crystal & space group & case & functional & remark & result & measured \\
\hline
CoAl (cobalt aluminide) & P6_3/mmc & indium at the aluminum position, 25% In substitution & r2SCAN & - & electronic DOS in a window of about ±0.4 eV centered on the Fermi energy 0.582 states/eV per atom; spin polarization around the Fermi energy -49.76 %; net spin magnetic moment per cell 4.159 μB; largest atomic spin magnetic moment 1.371 μB & - \\
Ta2NbC3 & Immm & neutral niobium vacancy, supercell of 30 atoms & PBE & - & electronic DOS in a window of about ±0.4 eV centered on the Fermi energy 0.277 states/eV per atom & - \\
LiBeIrCu & F-43m & Ni substituting for Ir, 12.5% Ni & PBE & doubtful & electronic DOS in a window of about ±0.4 eV centered on the Fermi energy 0.250 states/eV per atom & - \\
SrYTiB2O7 & R3 & - & PBE & doubtful & electronic DOS in a window of about ±0.4 eV centered on the Fermi energy 0.236 states/eV per atom; spin polarization around the Fermi energy 94.33 % & - \\
Fe5Co & Cmmm & nickel at the cobalt position, 11.1% Ni substitution & PBE & - & electronic DOS in a window of about ±0.4 eV centered on the Fermi energy 0.937 states/eV per atom; spin polarization around the Fermi energy 0.47 %; net spin magnetic moment per cell 119.7 μB; largest atomic spin magnetic moment 2.513 μB & - \\
Co3NiSi8 & Pm-3m & silver at the nickel position, on 1 of 4 sublattice sites & LDA & - & electronic DOS in a window of about ±0.4 eV centered on the Fermi energy 0.281 states/eV per atom & - \\
SnGeSb4Te8 & P-1 & neutral Ge-on-Sb antisite (site 2 of 2), 28-atom cell & PBEsol & - & electronic DOS in a window of about ±0.4 eV centered on the Fermi energy 0.427 states/eV per atom & - \\
TaSiC2 & P6_3mc & nitrogen at the carbon position (next to 4 Si), 12.5% N substitution & MS2 & - & electronic DOS in a window of about ±0.4 eV centered on the Fermi energy 0.297 states/eV per atom & - \\
Ti2PtNiSi2 & Pmn2_1 & - & AM05 & doubtful: the average over energy may be far from the value at the Fermi level itself, and can even change the other way & electronic DOS in a window of about ±0.4 eV centered on the Fermi energy 0.494 states/eV per atom & - \\
TaNbAl6 & P4/mmm & - & r²SCAN+rVV10 & - & electronic DOS in a window of about ±0.4 eV centered on the Fermi energy 0.131 states/eV per atom & - \\
Co3Ag3Sb2 & P4mm & - & r2SCAN & - & electronic DOS in a window of about ±0.4 eV centered on the Fermi energy 0.525 states/eV per atom; spin polarization around the Fermi energy -50.39 %; largest atomic spin magnetic moment 2.046 μB & - \\
RhPtAl2 & P4/mmm & neutral platinum vacancy, biaxial ε∥ = -2.25% on (001), 32 atoms/cell & PBE & - & electronic DOS in a window of about ±0.4 eV centered on the Fermi energy 0.435 states/eV per atom & - \\
rock-salt scandium antimonide & Fm-3m & - & PBE & - & electronic DOS in a window of about ±0.4 eV centered on the Fermi energy 0.209 states/eV per atom; orientationally averaged unscreened plasma frequency 2.874 eV; (ρλ)_avg over directions 40.26 10⁻¹⁶ Ω m² & - \\
A15 V3Ge & Pm-3n & - & LDA & doubtful & electronic DOS in a window of about ±0.4 eV centered on the Fermi energy 1.159 states/eV per atom & - \\
NdB6 & Pm-3m & - & PBEsol & doubtful: the run may have ended in a false, metastable or unconverged electronic or spin state & electronic DOS in a window of about ±0.4 eV centered on the Fermi energy 1.262 states/eV per atom; spin polarization around the Fermi energy 93.41 %; largest atomic spin magnetic moment 3.139 μB & ordered moment 1.74 μB (for Nd, roughly) \\
KNaPb7 & P3m1 & - & PBEsol & - & electronic DOS in a window of about ±0.4 eV centered on the Fermi energy 0.525 states/eV per atom & - \\